formula & symmetry & system & lab value & theory & remark & maximum site-projected spin moment [μ_B] \\
\hline
tetragonal NpPd₂Ge₂ & No. 139 & (100) face, 4.1 Å film & - & DFT (LDA) & doubtful: the result may have an error that comes from the set-up or the analysis & 3.669 \\
β-RbCrCl3 & C2/m & (100) surface, 12.0 Å film & - & DFT-HSE06 & not the ground state & 3.618 \\
wolframite-type nickel molybdate & - & - & NiMoO4 (C2/m): ordered moment 1.45 μB (for Ni, 1.5 K, neutron powder diffraction) & DFT-PBEsol & not the ground state & 1.476 \\
UNI & - & 2D slab & - & GAM & - & 2.071 \\
U2PN2 & P-3m1 & (11-20) surface, 3.7 Å film & - & DFT-PBEsol & doubtful & 1.084 \\
cubic Ni₂SnO₄ & No. 227 & - & - & DFT-HSE06 & - & 1.713 \\
GdVO4 & I41/amd & (100) surface, 7.2 Å film & - & HSE12s & - & 6.948 \\
monoclinic Ge₄HfSnO₈ & No. 10 & neutral germanium vacancy (VGe) (site 2 of 2), 42-atom cell & - & DD-RSH-CAM & doubtful: the result may have an error that comes from the set-up or the analysis & 0.168 \\
wolframite-type scandium tantalate & No. 13 & lithium substituting for scandium (LiSc), 1 in 4 & - & DFT (LDA) & - & 0.636 \\
orthorhombic CaMnOS & No. 36 & (100) face, 7.5 Å film & - & r²SCAN+rVV10 & not the ground state & 4.126 \\
CaMnF5 & C2/c & - & - & PBEsol+U & not the ground state & 3.818 \\
monoclinic MnSn₂O₂Cl₂ & No. 12 & - & - & DFT-r2SCAN & not the ground state & 4.288 \\
Rb₂K₂BeAs₂ & - & (112̄0) slab, about 8 Å thick (on the ordered crystal's own axes), with Fe for the outermost Be & - & SOGGA & - & 3.101 \\
rhombohedral Tl₂InTiCl₆ & No. 148 & - & - & PBEsol+U & - & 0.858 \\
Ba2RuH6 & Fm-3m & neutral Ba vacancy, 36-atom cell & - & BLYP & doubtful: the result may have an error that comes from the set-up or the analysis & 0.304 \\
V2SnPt2Se10 & Cm & sheet, 1 layer & - & HSE06+D3(BJ) & - & 1.579 \\
monoclinic cobalt pyrovanadate (Co₂V₂O₇) & No. 12 & (110) face, 9.8 Å film & - & r²SCAN+rVV10 & - & 2.655 \\
tetragonal CrGeO₄ & No. 109 & (110) face, 4.4 Å film & - & HSEsol & - & 1.746 \\
trigonal CsMnInCl₆ & No. 149 & (112̄0) face, 13.1 Å film & - & DFT-r2SCAN & - & 4.568 \\
monoclinic OsHCl₆ & No. 12 & - & - & mBEEF & - & 1.921 \\
MgSnGe2O6 & R3 & Bi substituting for Ge (site 2 of 2), 1 in 8 & - & HLE16 & - & 0.103 \\
monoclinic Gd₃YSc₄O₁₂ & No. 6 & - & - & SCAN+rVV10 & - & 6.836 \\
hexagonal Na₂TaVSe₄ & No. 187 & iodine substituting for selenium (I(Se)) (3-fold site), 1 in 16 & - & LAK & - & 2.086 \\
orthorhombic SrFe₂OSe₂ & No. 59 & - & ordered moment 3.46 μB (for Fe, 10 K, neutron powder diffraction) & r²SCAN+rVV10 & not the ground state & 3.326 \\